[DFT-PBEsol] cuprite (copper(I) oxide), neutral O-site vacancy (V_{O}), Cu-rich limit, 24-atom supercell: formation energy = 1.04 eV
[PET-OMAD-S+D3(BJ) (machine-learned potential)] TiSn2S6 (C2/m, monoclinic): lowest zone-center optical phonon frequency (negative if imaginary) = 27.87 cm⁻¹
[DFT-PBEsol] zinc-blende GaBi (F-43m), (110) surface, 8.9 Å film (remark: doubtful: the gap is so narrow that the bands may be crossed or inverted): calculated minimum direct band gap = 0.246 eV
[DFT (LDA)] monoclinic hafnia(010) slab (P21/c, monoclinic), film thickness 5.2 Å: EA = 1.73 eV [experimental value: HfO2 (phase not stated): electron affinity 2.5 eV]
[DFT (LDA)] rock-salt aluminum nitride: calculated minimum direct band gap = 5.737 eV [experimental value: AlN (F-43m): smallest direct gap 5.93 eV (film, spectroscopic ellipsometry)]
[DFT-HSE06] SrCd2Sb2, slab cut parallel to the (11-20) plane, around 9 angstroms thick, outermost antimony swapped out for arsenic: valence band maximum below the vacuum level = 4.03 eV
[DFT-PBE] rhombohedral lanthanum oxyfluoride(11-20) slab, film thickness 8.0 Å: calculated E_gap = 3.65 eV
[DFT-PBE] cobalt(II) telluride (P63/mmc, hexagonal): volume = 17.8 Å3/atom
[DFT (LDA)] TaN (P-62m), (10-10) surface, 11.9 Å film: vacuum work function = 4.61 eV [experimental value: TaN (phase not stated): work function 4.3 eV (film, approximate, gate metal)]
[DFT-PBE] TiSi3O8 (C2/m, monoclinic), neutral H interstitial (H_{i}), 36-atom supercell: displacement d_max of the most displaced host atom = 0.178 Å
[DFT-PBE] CsLiBr2 (P4/nmm, tetragonal): B0 = 14 GPa
[DFT-PBEsol] TiAl2(001) slab (I41/amd, tetragonal), film thickness 12.1 Å: average nearest-neighbour interatomic distance = 2.712 Å, distance between the top and bottom atomic planes of the slab = 10.26 Å, minimum nearest-neighbour distance = 2.673 Å
[PBE+U] anatase titania (I41/amd, tetragonal), vanadium on the Ti site, doped with 25% vanadium and biaxially strained by +0.75% in the (001) plane: net spin magnetization integrated over the cell = 1 μB, largest atomic spin magnetic moment = 0.962 μB
[rev-vdW-DF2] CoPt2NiSi4 (Pm), Ag substituting for Pt (next to 2 Co, 2 Pt and 6 Si), under +0.5% of biaxial strain in the (001) plane (on the ordered crystal's own axes), 25% Ag: electronic density of states near the Fermi level (within about 0.4 eV) = 0.305 states/eV per atom
[Stillinger-Weber (force field)] Cd5S3SeTe (R3m, rhombohedral): B0 = 55 GPa
[DFT-PBE] PbSnSSe(11-20) slab (R3m, rhombohedral), film thickness 8.5 Å: E_surf = 0.17 J m-2